According to r2SCAN+rVV10, TlMgAsO4·6H2O (space group Pmn21) has a V/N of 9.6 Å^3/atom.
At the r2SCAN level, δ-Ce11O20 shows a V/N of 14.7 Å^3/atom. When it is measured, the volume is 14.75 Å³/atom (diffraction).
According to r2SCAN, delta-InNi has a V/N of 15.1 Å^3/atom.
At the r2SCAN+rVV10 level, tetragonal Zr3Mg4 (space group I4/mmm) shows a V/N of 22.4 Å^3/atom.
At the r2SCAN level, orthorhombic CuLa3Ge3 (space group Imm2) shows a V/N of 25.0 Å^3/atom.
According to r2SCAN, orthorhombic CuYSi2 (space group Cmcm) has a V/N of 16.8 Å^3/atom.
According to r2SCAN, monoclinic HgGd2O4 (space group C2/m) has a V/N of 15.5 Å^3/atom.
According to HSE06, Lu2TiO5 (space group Ama2) has a V/N of 14.0 Å^3/atom.
At the r2SCAN+U level, perovskite VCdO3 (space group Pnma) shows a V/N of 10.7 Å^3/atom.
At the r2SCAN level, orthorhombic Al7Cu5U (space group Imm2) shows a V/N of 14.8 Å^3/atom.
According to HSE06+D3, cubic ordered In0.75Ga0.25Sb (space group P-43m) has a V/N of 31.9 Å^3/atom.
According to r2SCAN, cubic FeBe26Se27 (space group F-43m) has a V/N of 17.4 Å^3/atom.